Q: What does r2SCAN give for BaPd2SbP (I4/mmm)?
A: The mean atomic volume is 22.2 Å^3/atom.

Q: What does r2SCAN give for SrGa3Al (I4mm)?
A: The mean atomic volume is 21.3 Å^3/atom.

Q: What does r²SCAN+rVV10 give for the calcium tin telluride Ca<sub>2</sub>SnTe<sub>3</sub> (Immm, no. 71)?
A: The mean atomic volume is 32.2 Å^3/atom.

Task: estimate the r2SCAN result for ordered YGe<sub>0.5</sub>Si<sub>0.5</sub> (Amm2, no. 38).
Answer: mean atomic volume 22.2 Å^3/atom

Q: What does r2SCAN give for the calcium platinum copper arsenide Ca<sub>2</sub>Pt<sub>3</sub>CuAs<sub>4</sub> (P-4m2, no. 115)?
A: The mean atomic volume is 18.9 Å^3/atom.

Q: What does r2SCAN give for the yttrium manganese carbide Y<sub>5</sub>Mn<sub>2</sub>C<sub>7</sub> (Cmmm, no. 65)?
A: The mean atomic volume is 14.2 Å^3/atom.

Q: What does r²SCAN+U+rVV10 give for CoOBr<sub>2</sub> (Immm, no. 71)?
A: The mean atomic volume is 20.3 Å^3/atom.

Task: estimate the r²SCAN+U result for the manganese gallium oxide Mn<sub>2</sub>Ga<sub>4</sub>O<sub>9</sub> (C2/c, no. 15).
Answer: mean atomic volume 9.9 Å^3/atom

Task: estimate the r2SCAN result for intermetallic La<sub>12</sub>Rh<sub>6</sub>In (Im-3, no. 204).
Answer: mean atomic volume 29.4 Å^3/atom

Task: estimate the r²SCAN+U result for SrCuMg30O32 (P4/mmm).
Answer: mean atomic volume 9.6 Å^3/atom

Task: estimate the r²SCAN+rVV10 result for C<sub>6</sub>O<sub>10</sub>N<sub>10</sub>F<sub>2</sub> (P2<sub>1</sub>/c, no. 14).
Answer: mean atomic volume 12.1 Å^3/atom
Experiment gives C6O10N10F2 (P21/c) a volume of 12.67 Å³/atom (150 K, diffraction).

Task: estimate the r2SCAN result for intermetallic La<sub>2</sub>Rh<sub>4</sub>InSn<sub>3</sub> (P-4m2, no. 115).
Answer: mean atomic volume 21.8 Å^3/atom

Task: estimate the r2SCAN result for intermetallic Pd<sub>3</sub>Pt<sub>4</sub>Cu<sub>2</sub> (C2/m, no. 12).
Answer: mean atomic volume 14.4 Å^3/atom

Task: estimate the r2SCAN result for Ti2Rh5Sn (Pbam).
Answer: mean atomic volume 14.8 Å^3/atom

Q: What does r2SCAN give for intermetallic WNi<sub>3</sub>Pd<sub>2</sub> (Cmmm, no. 65)?
A: The mean atomic volume is 12.8 Å^3/atom.

Q: What does r2SCAN give for the strontium iridium silicide SrIr<sub>3</sub>Si<sub>7</sub> (R-3c, no. 167)?
A: The mean atomic volume is 15.6 Å^3/atom.